DFT results

## hafnon (HfSiO$_{4}$), +4.5% [110]/[001] shear strain
PET-MAD-S 1.6 (machine-learned potential) results
mean phonon thermal conductivity κ$_{ph}$ at a temperature of 300 K: 19.23 W/(m·K)
phonon thermal conductivity κ$_{ph}$ in the plane normal to c at 300 K: 17.76 W/(m·K)
κ$_{ph}$ ∥ c at 300 K: 22.19 W/(m·K)
mean phonon thermal conductivity κ$_{ph}$ at 300 K, excluding phonon-isotope scattering: 19.37 W/(m·K)
observed: unstrained HfSiO4 (I41/amd): thermal conductivity 11 W/(m K) (polycrystal, 295 K), thermal conductivity 13.3 W/(m K) (polycrystal, 97.6% dense, 303 K, laser flash and hot disk)

## fergusonite YNbO$_{4}$
PET-MAD-S 1.6 (machine-learned potential) results
mean phonon thermal conductivity κ$_{ph}$ at a temperature of 300 K: 4.696 W/(m·K)
mean phonon thermal conductivity κ$_{ph}$ at 300 K, excluding phonon-isotope scattering: 4.698 W/(m·K)

## LuSc$_{3}$GaN$_{5}$ [R3m]
DFT (r2SCAN) results
remark: doubtful
mean phonon thermal conductivity κ$_{ph}$ at a temperature of 300 K: 6.393 W/(m·K)
phonon thermal conductivity κ$_{ph}$ in the plane normal to c at 300 K: 7.690 W/(m·K)
κ$_{ph}$ ∥ c at 300 K: 3.799 W/(m·K)
mean phonon thermal conductivity κ$_{ph}$ at 300 K, excluding phonon-isotope scattering: 6.408 W/(m·K)

## cadmoselite (CdSe)
PET-OMat-S (machine-learned potential) results
mean phonon thermal conductivity κ$_{ph}$ at a temperature of 300 K: 8.494 W/(m·K)
phonon thermal conductivity κ$_{ph}$ in the plane normal to c at 300 K: 8.021 W/(m·K)
κ$_{ph}$ ∥ c at 300 K: 9.439 W/(m·K)
mean phonon thermal conductivity κ$_{ph}$ at 300 K, excluding phonon-isotope scattering: 8.675 W/(m·K)
observed: thermal conductivity 0.063 W/(cm K) (300 K), thermal conductivity 6.2 W/(m K) (hexagonal, point group 6mm, single crystal, in the basal plane, 293 K), thermal conductivity 6.9 W/(m K) (hexagonal, single crystal, along c, undoped)

## Al$_{3}$PAsSb [P3m1], under biaxial strain of +0.8% in the (11-20) plane
PET-OMat-S (machine-learned potential) results
mean phonon thermal conductivity κ$_{ph}$ at a temperature of 300 K: 24.44 W/(m·K)
phonon thermal conductivity κ$_{ph}$ in the plane normal to c at 300 K: 28.40 W/(m·K)
κ$_{ph}$ ∥ c at 300 K: 16.52 W/(m·K)
mean phonon thermal conductivity κ$_{ph}$ at 300 K, excluding phonon-isotope scattering: 24.74 W/(m·K)

## Ba$_{2}$AlTaO$_{6}$ [Fm-3m]
PET-OMat-S (machine-learned potential) results
mean phonon thermal conductivity κ$_{ph}$ at a temperature of 300 K: 6.692 W/(m·K)
mean phonon thermal conductivity κ$_{ph}$ at 300 K, excluding phonon-isotope scattering: 6.716 W/(m·K)

## Si$_{7}$C [I-42m], pressure: 5 GPa
PET-OMat-S (machine-learned potential) results
mean phonon thermal conductivity κ$_{ph}$ at a temperature of 300 K: 85.50 W/(m·K)
phonon thermal conductivity κ$_{ph}$ in the plane normal to c at 300 K: 91.00 W/(m·K)
κ$_{ph}$ ∥ c at 300 K: 74.50 W/(m·K)
mean phonon thermal conductivity κ$_{ph}$ at 300 K, excluding phonon-isotope scattering: 89.68 W/(m·K)

## Zn$_{2}$SnO$_{4}$ [Pbam]
PET-MAD-S 1.6+D3(BJ) (machine-learned potential) results
mean phonon thermal conductivity κ$_{ph}$ at a temperature of 300 K: 8.015 W/(m·K)
mean phonon thermal conductivity κ$_{ph}$ at 300 K, excluding phonon-isotope scattering: 8.152 W/(m·K)